DFT results

Crystal	Symmetry	System	Theory	Volume [Å³ per atom]	expt.
ZrN (zirconium nitride)	#194	uniaxial [0001] strain of -0.5%	PET-OMat-S (machine-learned potential)	12	unstrained ZrN (Fm-3m): volume 11.99 Å³/atom (diffraction)
CuMgPI	#25	under 1 GPa	DFT-PBEsol	25	-
LiAlNb2O6 (lithium aluminum niobium oxide)	#25	-	DFT-PBEsol	11	-
Si3C5	#215	(001)-plane biaxial strain: -2.25%	SevenNet-l3i5 (machine-learned potential)	9	-